DFT results

PtNi5 [Cmmm], +2% [001] uniaxial strain by PBE -> first-shell Ni bond distance (max.) 2.602 Å, ⟨ε_⊥⟩ -0.693 %
rutile HfO2, -1% (001) biaxial strain by PET-MAD-S 1.6+D3(BJ) (machine-learned potential) -> average volume per atom 12.3 Å³/atom [experiment: unstrained HfO2 (P21/c): volume 11.53 Å³/atom (diffraction)]
ordered Cd0.25Mg0.5Zn0.25S0.75Se0.25 [Cm], -1.2% (001) biaxial strain by r2SCAN -> average volume per atom 23.1 Å³/atom
ordered WS0.75Se1.25 [P3m1], (0001) in-plane biaxial strain of +3%, no out-of-plane cell relaxation by GFN1-xTB (tight binding) -> calculated band-gap energy 0.70 eV
ordered Ge0.125Si0.875 [I-42m] by HSE06@PBE -> calculated band-gap energy 1.06 eV
ordered Al0.75In0.25 [Pm-3m], +0.75% (111) biaxial strain by MACE-MPA-0 (machine-learned potential) -> lowest q = 0 optical phonon frequency ν_opt (minus sign if imaginary) 93.53 1/cm
Fe3Co3Pd2Ni4 [Cm], +3.6% uniaxial strain along [100], other dimensions held by PBEsol -> net magnetic moment μ 1.37 μ_B/atom
SbBN2 [R3] by PBE+D3(BJ) (remark: doubtful) -> hole effective mass m_h* harmonically averaged over directions 3.247 m₀
Ba2ZnS3 [Pnma], -1.5% biaxial strain in the (001) plane, other dimensions held by HSE06@PBE -> calculated band-gap energy 2.98 eV [experiment: unstrained Ba2ZnS3 (Pnma): band gap 3.18 eV (powder, optical absorption spectrum)]
ilmenite-type NaNbO3 [R-3] by PBE (remark: doubtful: it includes the strain energy of another functional's geometry) -> formation energy from the elements -2.54 eV per atom [experiment: NaNbO3 (Pbcm): formation enthalpy -1315.9 kJ/mol, or -2.7277 eV/atom (298 K)]
Ni3Au3Sn2 [Pmm2] by PBEsol -> density of electronic states g(E) within roughly 0.2 eV on either side of the Fermi level 0.586 states/eV per atom
CoAl [R-3m], ↑↓↑↓ spin stacking of (0001) planes by LDA -> density of electronic states g(E) within roughly 0.4 eV on either side of the Fermi level 1.009 states/eV per atom, largest single-site spin moment (m_max) 0.537 μB